Computed values

DFT (r2SCAN) predicts that antifluorite Mg2Ge (Fm-3m) has a calculated band-gap energy of 0.43 eV. Experiment gives it a band gap of 0.74 eV (extrapolated to 0 K).